Computed values

| Formula | Space group | System | Functional | Remark | Result | observed |
|---|---|---|---|---|---|---|
| Sn3PtS8 | R-3m | -0.8% biaxial strain in the (0001) plane | DFT-PBEsol | - | strain normal to the (0001) plane 0.317 % | - |
| YFeO3 | R-3c | - | DFT-PBE | - | density of states within about 0.2 eV of the Fermi level 0.720 states/eV per atom; spin polarisation near the Fermi level -55.62 %; largest spin moment on one atom 1.783 μB | - |
| tetragonal ordered Zr0.75Hf0.25O2 | P-4m2 | biaxial ε∥ = -1.5%, (110) plane | SevenNet-0 (machine-learned potential) | - | volume 11.4 Å³ per atom | - |
| monoclinic PtNi3SiGe3 | Pm | - | DFT-PBEsol | - | volume 13.6 Å³ per atom | - |
| KAg2PS4 | I-42m | - | DFT-PBEsol | without LO-TO splitting | highest zone-center phonon frequency 515 cm⁻¹ | - |
| cubic WNb | Pm-3m | - | PET-MAD-S 1.6 (machine-learned potential) | - | volume 17.0 Å³ per atom | - |
| tetragonal Sc3InAlN5 | I4mm | biaxial ε∥ = +3%, (110) plane | DFT-PBEsol | doubtful: the gap is so narrow that the bands may be inverted | mean electron effective mass 0.24 electron masses | - |
| rhombohedral Zr4C3 | R-3m | - | MACE-MPA-0 (machine-learned potential) | - | volume 15.0 Å³ per atom | - |
| Li2NiInF7 | Imma | - | PBE+U | - | volume 12.7 Å³ per atom | - |
| beta-Zn2V2O7 | C2/m | - | DFT-r2SCAN | - | calculated band gap 2.31 eV | - |
| trigonal ordered Mg0.5Zn0.5O | P3m1 | -2% [0001] uniaxial strain | DFT-PBE | - | energy relative to the unstrained cell 1.909 meV/atom; uniaxial stress, positive in tension -2.185 GPa | - |
| Ga2PBr | P4/mmm | - | DFT-PBEsol | - | density 5.331 g/cm³; mean distance to the nearest neighbour 2.943 Å; lattice constant a 4.957 Å; lattice constant c 3.173 Å; mean distance from the Ga site to its 8 nearest neighbours 2.943 Å | - |
| GeSb2S2Te2 | R3m | - | rev-vdW-DF2 | doubtful: the gap is so narrow that the bands may be crossed or inverted | calculated band gap 0.11 eV | - |
| trigonal Cd3MgZn2O6 | P31m | +0.5% [11-20] uniaxial strain | DFT-PBEsol | without LO-TO splitting | highest zone-center phonon frequency 540 cm⁻¹ | - |
| simple cubic Sb | - | at 1.5 gigapascals | LAK | - | density of states within about 0.2 eV of the Fermi level 0.464 states/eV per atom; mean Fermi velocity 16.07 10⁵ m/s | - |
| tetragonal ordered In0.5Ga0.5N | P-4m2 | uniaxial [110] strain of +3%, laterally clamped | PBE+D4 | doubtful: the gap is so narrow that the bands may be crossed or inverted | calculated band gap 0.14 eV | In0.5Ga0.5N (alloy, wurtzite, P63mc): band gap 1.75 eV (film, 295 K, optical absorption) |
| Li2Zn3Te4 | P-43m | -0.8% biaxial strain in the (111) plane | DFT-PBEsol | - | lattice constant a 6.140 Å; density 5.168 g/cm³; mean distance to the nearest neighbour 2.651 Å; shortest distance from Te to its first shell of neighbours 2.639 Å; longest distance from Te to its first shell of neighbours 2.681 Å; strain normal to the (111) plane 0.568 % | - |
| Ga3PAs2 | P63mc | +0.8% biaxial strain in the (10-10) plane | LAK | doubtful | mean electron effective mass 0.19 electron masses | - |
| orthorhombic NbHf7Si8 | Pmmm | - | DFT-PBE | - | density of states within about 0.4 eV of the Fermi level 0.510 states/eV per atom | - |
| TiSnTe4 | P3m1 | - | PBE+D3(BJ) | - | volume 28.3 Å³ per atom | - |
| rhombohedral InSe | - | -1.6% [11-20] uniaxial strain | PBE+D3(BJ) | - | mean electron effective mass 0.07 electron masses | unstrained InSe (R3m): electron mass 0.141 m_e (in the basal plane) |
| MnCoPd | I4mm | - | DFT-r2SCAN | - | net magnetic moment 0.00 μB per atom | - |
| tetragonal LaYAl2O6 | P4/mmm | at 2.5 gigapascals | MACE-MPA-0 (machine-learned potential) | - | volume 10.6 Å³ per atom | - |
| orthorhombic FeGaGe | Fddd | - | DFT-PBE | - | largest spin moment on one atom 1.310 μB | - |